Simulation summary

- tetragonal Sc₃PdNi₂ (space group P4/mmm): r2SCAN density of states within about 0.4 eV of the Fermi level 0.637 states/eV per atom
- C15 ScIr₂: vdW-DF density of states within about 0.4 eV of the Fermi level 0.775 states/eV per atom
- TiNiGeSi (space group Pmn21): r2SCAN lattice constant a 3.824 Å, lattice constant b 5.639 Å, lattice constant c 5.050 Å, density 6.322 g/cm³, mean distance to the nearest neighbour 2.415 Å, shortest distance between two atoms 2.328 Å
- monoclinic Pd₃AgZn (space group C2/m), neutral Cᵢ, 30-atom cell: PBEsol density of states within about 0.4 eV of the Fermi level 0.418 states/eV per atom
- zinc-blende InP, B_In, 1 in 16: r2SCAN substitution energy 1.54 eV
- rhombohedral BaBiO3 (space group R-3): PBEsol formation energy -1.94 eV/atom
- tetragonal HfCuSi₂ (space group P4/nmm), (100)-oriented surface, 5.5 Å film: PBEsol work function 4.42 eV
- Hf3Ni2Si4 (space group C2/m), (010) surface, 7.8 Å film: HSE06 density of states within about 0.2 eV of the Fermi level 0.310 states/eV per atom
- orthorhombic ScGe₂ (space group Cmcm), (100)-oriented surface, 5.8 Å film: HISS calculated band gap 0.00 eV; vs experimental value: bulk ScGe2 (Cmcm): band gap = 0 eV (a metal, no gap)
- trigonal BaCu₂GeS₄ (space group P3₁21), neutral V_Cu, 24-atom cell: HSE06 calculated gap between filled and empty levels 0.000 eV
- monoclinic CdSn₂I₆ (space group C2/m), two-dimensional (2D) nanosheet, 2 layers: LDA ionization energy 6.00 eV
- A15 V₃Pd, As_Pd, 25% As: HSE06 density of states within about 0.4 eV of the Fermi level 0.597 states/eV per atom